* monoclinic In3KF4 [Pm]: r²SCAN formation energy -2.1 eV per atom
* SrZnO2 [Pnma], at 4 GPa: rigid-ion Morse (force field) lowest optical phonon at the zone centre (negative if imaginary) 33.69 cm⁻¹
* tetragonal CuLa3N [P4/mmm]: TM (remark: doubtful) density of states within about 0.2 eV of the Fermi level 0.829 states/eV per atom
* monoclinic Ti2NiHfSi4 [Pm]: PET-OMat-S (machine-learned potential) lowest optical phonon at the zone centre (negative if imaginary) 93.53 cm⁻¹
* CsGaH2 [Cmcm]: TM volume 22 Å³ per atom
* tetragonal Ag2BeGeTe4 [I-42m]: PET-OMAD-S (machine-learned potential) lowest optical phonon at the zone centre (negative if imaginary) 44.72 cm⁻¹
* orthorhombic VB4 [Immm]: MS-PBEl calculated band gap 0.0 eV
* tetragonal CuMgP [P4/nmm]: HSE06 calculated band gap 0.7 eV
* rhombohedral LaRa2SbO6 [R-3], -1.5% uniaxial deformation along [11-20]: DD-r2SCANH calculated smallest direct gap 6.841 eV
* hexagonal RbSe [P-6m2]: HSE06 calculated band gap 1.7 eV
* cubic PdBaF6 [Fm-3m]: HSE06 (remark: doubtful) mean electron effective mass 1.23 electron masses
* K4Na4SOSe2 [I4mm]: r²SCAN volume 25 Å³ per atom
* Mg5S2Se2Te [R3m]: PBEsol (remark: without LO-TO splitting) highest zone-center phonon frequency 383 cm⁻¹
* orthorhombic Al3Co4Ge [Pmmm]: r²SCAN formation energy -0.4 eV per atom
* tetragonal NiRh2ScB [P4/mmm], +1.5% (110) biaxial strain: MACE-MPA-0 (machine-learned potential) volume 13 Å³ per atom
* cubic ZrO2: GAM volume 11 Å³ per atom [experiment: volume 10.99 Å³/atom (diffraction)]